Computed values

## cesium hexafluoroaluminate in I4/mmm
SCAN results
theoretical smallest direct gap: 6.603 eV

## sulfur in C2/c, +0.75% biaxial strain in the (100) plane
rev-vdW-DF2 results
volume: 25.2 Å³/atom
lab value: unstrained S (Fddd): volume 25.76 Å³/atom (298 K, diffraction)

## C16Cl8N2 in P-1
r²SCAN+rVV10 results
hole mass (harmonic mean over directions): 5.463 m_e

## C7H6FN3O4S2 in P1, +1.2% biaxial strain in the (001) plane
optB88-vdW results
remark: doubtful
mean electron effective mass: 7.89 m_e

## LaCo<sub>2</sub>Zn<sub>2</sub> in I4/mmm, on the lattice of LaPt2Zn2
MACE-MPA-0 (machine-learned potential) results
elastic constant C44: 24.23 GPa
Poisson's ratio (Hill average): 0.248
longitudinal speed of sound in a polycrystal: 3.026 km/s
transverse speed of sound in a polycrystal: 1.752 km/s
elastic Debye temperature: 214.0 K

## Ca<sub>6</sub>SnSiNF in F-43m
r²SCAN+SOC results
theoretical band gap: 0.32 eV

## ordered SnTaTe<sub>0.25</sub>Se<sub>0.75</sub> in I4mm
rVV10 results
formation energy: 0.02 eV/atom

## Pt<sub>2</sub>ZnSi<sub>2</sub> in C2/m
HISS results
bulk modulus: 171 GPa